The (102) surface of Ag2InGaS4 (space group I-4) (ending in Ag2InGaS3 over S, from the bulk band edges) was studied in r2SCAN, where its ionization energy equals 6.03 eV. A (100) slab of yttrium molybdenum oxide (Y2MoO6) (space group C2/c) (O termination above O and Y) was studied in r2SCAN, where its tensile surface stress averaged over directions equals -0.7 N/m. Within HSE06, a (101) slab of reidite (zirconium silicate) (O termination above Si, O, O and ZrO, from the bulk band edges) is found to have an ionization energy of 9.19 eV. Within HSE06, Sn_In in indium aluminum nitride (InAlN2) (space group Pmc2_1) is found to have a transition level above valence band (+1/0) of 2.48 eV and a transition level below conduction band (+1/0) of 0.03 eV. Gd2V2O7 (space group Fd-3m) was studied in r2SCAN, where its net magnetic moment equals 0.82 μB/atom. A (01-12) slab of zinc iron rhodium oxide (Zn2Fe3RhO8) (space group R-3m) (a half-occupied layer of Zn termination above 2 O, from the bulk band edges) was studied in r²SCAN+U, where its electron affinity equals 3.90 eV. A nearest-neighbor B_Si–H_i pair in alpha-quartz silica (space group P3_221) was studied in HSE06 (remark: B_Si–H_i(-2) is lower with its parts further apart; the host may rearrange around B_Si–H_i(-2)), where its net spin moment (charge -2) equals 0 μB. The (100) surface of Ba6TeSe2S3 (space group C2/m) (ending in Ba2TeS over BaSeS, from the bulk band edges) was studied in HSE06, where its electron affinity equals 2.36 eV. Within r²SCAN with HSE06 band edges, Ba on Si's site in 3C-SiC (space group F-43m) is found to have a unpaired electrons (charge +2) of 2, a unpaired electrons (charge 0) of 2 and a unpaired electrons (charge -1) of 1. Within r²SCAN+U, α-Sr2VO4 (space group I4/mmm) is found to have a volume of 13.3 Å³/atom. When Sr2VO4 (I4/mmm) is measured, the volume is 13.22 Å³/atom (diffraction). Within r2SCAN, a self-trapped electron in MgGaF5 (space group C2221) is found to have a trapping energy of 0.63 eV, a level below conduction band of 3.02 eV, a distortion energy of 2.39 eV and a hopping barrier of 0.51 eV. Within r²SCAN with HSE06 band edges, Mg_Y in fergusonite yttrium niobate (space group C2/c) is found to have a unpaired electrons (charge +3) of 0.00, a unpaired electrons (charge +2) of 1, a unpaired electrons (charge +1) of 0.00 and a unpaired electrons (charge -1) of 0.00. Within r²SCAN with HSE06 band edges, In on Cd's site in CdGaON (space group Pca21) (in equilibrium with the phases into which the crystal would decompose) is found to have a formation energy with Fermi level in mid gap of -0.77 eV. Within r²SCAN on a learned potential's paths, Sr migration by the vacancy mechanism in Sr3Au2 (space group R-3) (path: the easiest that leads in all three directions) is found to have a migration barrier in all three directions of 1.09 eV. A nearest-neighbor Ca_Al–Zn_Al pair in sapphire (alumina) was studied in HSE06, where its binding energy (positive if they attract) (Ca_Al(0) + Zn_Al(0) → Ca_Al–Zn_Al(0)) equals 0.77 eV, its binding energy (positive if they attract) (Ca_Al(-1) + Zn_Al(0) → Ca_Al–Zn_Al(-1)) equals 0.45 eV and its binding energy (positive if they attract) (Ca_Al(-1) + Zn_Al(-1) → Ca_Al–Zn_Al(-2)) equals -0.44 eV. Within HSE06, a nearest-neighbor Al_Hf–Ga_Hf pair in HZO (space group Pc) (compositionally ordered alloy) (remark: some electrons of Al_Hf–Ga_Hf(-4) may be the host's own; Al_Hf–Ga_Hf(-4) may not be converged; some electrons of Ga_Hf(-3) may be the host's own; the host may rearrange around Ga_Hf(-3)) is found to have a binding energy (positive if they attract) (Fermi level at the conduction band's bottom) of 0.26 eV. Sr_Hf in monoclinic hafnium oxide (space group P2_1/c) was studied in r²SCAN with HSE06 band edges (remark: further charges may be stable), where its emission width at 300 K (electron capture at charge -1) equals 0.75 eV. Vac_Cd in AgCdCuSiTe4 (space group I-4) (under the most favorable growth conditions for the defect) was studied in r²SCAN+rVV10 with HSE06 band edges (remark: further charges may be stable), where its formation energy with Fermi level at valence band top (charge 0) equals 1.35 eV, its formation energy with Fermi level at valence band top (charge -1) equals 1.39 eV and its formation energy with Fermi level at valence band top (charge -2) equals 1.54 eV. Within HSE06, the (101) surface of Ag2ZnSnS4 (space group I-42m) (ending in Ag over S, from the bulk band edges) is found to have an ionization energy of 6.52 eV. Within r2SCAN, neutral Vac_Ti in C2SiTi4 (space group Cmcm) (Wyckoff 4c, x = 0, y = 0.42, z = 0.25, titanium-rich) is found to have a formation energy of 3.77 eV. Neutral Vac_Y in intermetallic YNiIn2 (space group Cmcm) (Y-rich limit) was studied in r2SCAN, where its formation energy equals 2.89 eV. a (101)-oriented intermetallic CaYRh2Ga surface (space group Imm2) (Ca termination above 2 Rh) was studied in r2SCAN, where its work function equals 2.41 eV. The (110) surface of BaGaAlSe4 (space group P4/nbm) (ending in half a plane of Ba over Se) was studied in r²SCAN+rVV10, where its surface energy equals 0.52 J/m2. A randomly mixed alloy of Cd0.75Mg0.25GeAs2 (space group I-42d) was studied in r²SCAN+rVV10, where its formation energy equals -0.19 eV/atom. A (10-14) slab of chromium tungsten fluoride (CrWF6) (space group R-3) (F termination above F and CrWF2) was studied in r²SCAN+U, where its surface energy equals 0.90 J/m2. Within r²SCAN+rVV10 with HSE06 band edges, Sb vacancy in LaSbS2Br2 (space group P21/c) (site 4e at 0.23 0.66 0.95) is found to have an emission width at 300 K (electron capture at charge +1) of 0.54 eV. Within r2SCAN, a (111)-oriented thiospinel NiRh2S4 surface (Ni termination above 4 S) is found to have a work function of 5.69 eV. Within r²SCAN with HSE06 band edges, Vac_Sr in FMgSbSr (space group P4/nmm) (under the most favorable growth conditions for the defect) is found to have a formation energy with Fermi level in mid gap of 1.66 eV. Within r2SCAN, a (101)-oriented CCa4N4 surface (space group Pnma) (Ca termination above N, N (out of CN), Ca, C (out of CN) and N) is found to have an outer atoms move out from slab middle (Ca) of 0.01 Å. Within HSE06, a nearest-neighbor Ge_La–O_i pair in hexagonal lanthanum oxide (remark: some electrons of Ge_La–O_i(-5) may be the host's own; the host may rearrange around Ge_La–O_i(-5)) is found to have a binding energy (positive if they attract) (Ge_La(-3) + O_i(-2) → Ge_La–O_i(-5)) of -0.12 eV. a (001)-oriented intermetallic Y2NbRu2 surface (space group Immm) (Y termination above NbRu2) was studied in r2SCAN, where its work function equals 2.30 eV. The (101) surface of inverse spinel Zn2SnO4 (space group Imma) (ending in half a plane of Zn over Zn and 4 O) was studied in r2SCAN, where its outer atoms move out from slab middle (Zn) equals -0.26 Å.